Calculated properties

formula & symmetry & case & method & remark & result & measured \\
\hline
IrCu5 & C2/m & - & GGA-PBEsol & - & density 11.84 g/cm^3; average nearest-neighbor distance 2.518 Å; unit-cell parameter a 13.24 Å; lattice constant b 2.580 Å; lattice parameter c 4.425 Å; β angle of the conventional unit cell 108.9 degrees & - \\
trigonal cadmium gold oxide Cd$_2$Au$_2$O$_5$ & #164 & - & PBE+D3(BJ) & - & near-Fermi-level density of states (DOS, window half-width ≈ 0.2 eV) 0.569 states/eV per atom & - \\
YNbInC & P63mc & - & r²SCAN & - & V/N 19 Å³/atom & - \\
hexagonal indium scandium oxide InScO$_3$ & #194 & -1% (0001) biaxial strain & MACE-MPA-0 (machine-learned potential) & - & strain energy 2.658 meV/atom; mean in-plane stress (negative in compression) -3.300 GPa & - \\
tetragonal strontium zirconium niobium oxide Sr$_2$ZrNbO$_6$ & #123 & external pressure of 8 GPa & LDA & - & V/N 13 Å³/atom & - \\
1T-HfSe$_2$ & - & - & B3PW91 & - & computed smallest direct gap 2.570 eV & smallest direct gap 2.02 eV (1T, reflectivity) \\
wurtzite GaSb & #186 & - & PBE+D3 & - & min. optical phonon freq. at Γ (imag. as negative) 76.50 cm^-1 & - \\
monoclinic Bi$_5$Sb$_3$Se$_{12}$ & #6 & strained +5.4% in shear between [100] and [010] & PBE+D3(BJ) & doubtful: the k-points may have missed a band edge, or a crossing of bands & effective mass of electrons 0.59 mₑ & - \\
monoclinic tungsten titanium oxide WTi$_3$O$_8$ & #12 & +2% biaxial strain in (001), no Poisson relaxation & GGA-PBEsol & - & near-Fermi-level density of states (DOS, window half-width ≈ 0.4 eV) 0.564 states/eV per atom & - \\
MgZnSc4O8 & F-43m & - & GGA-PBE & - & hole effective mass (harmonic mean over directions) 1.091 mₑ & - \\
hexagonal sodium niobium selenide NaNbSe$_2$ & #194 & +2.4% biaxial strain in (0001), no Poisson relaxation & r²SCAN & - & computed smallest direct gap 1.176 eV & - \\
tetragonal lanthanum yttrium aluminum oxide LaYAl$_2$O$_6$ & #123 & - & GGA-PBEsol & - & effective mass of electrons 0.49 mₑ & - \\
tetragonal SnBrCl & #129 & - & GGA-PBE & - & density 4.263 g/cm^3; average nearest-neighbor distance 3.078 Å; unit-cell parameter a 5.058 Å; lattice parameter c 7.129 Å; Sn-site bond length averaged over the 8 nearest neighbours 3.095 Å & - \\
PbSe & Fm-3m & on the lattice of BaSe & GGA-PBEsol & - & incompressibility 17 GPa & unstrained PbSe (clausthalite, Fm-3m): bulk modulus 54 GPa \\
hexagonal zirconium chloride ZrCl$_3$ & #193 & uniaxial strain ε = +1.5% along [1-100] & PBE+D3(BJ) & - & unit-cell parameter a 6.396 Å; lattice parameter c 6.005 Å; density 3.112 g/cm^3; average nearest-neighbor distance 2.544 Å; shortest Zr–neighbor distance in the first coordination shell 2.543 Å; longest Zr bond length in the first coordination shell 2.546 Å & unstrained ZrCl3 (hexagonal): density 3 g/cm³; unstrained ZrCl3 (β-TiCl3 type, P63/mcm): a = 6.36 Å (X-ray diffraction) \\
HfTaTiVSi8 & No. 8 & uniaxial strain ε = +1% along [010] & GGA-PBEsol & - & unit-cell parameter a 15.28 Å; lattice constant b 3.581 Å; lattice parameter c 7.130 Å; density 6.566 g/cm^3; average nearest-neighbor distance 2.494 Å; shortest Si–neighbor distance in the first coordination shell 2.349 Å & - \\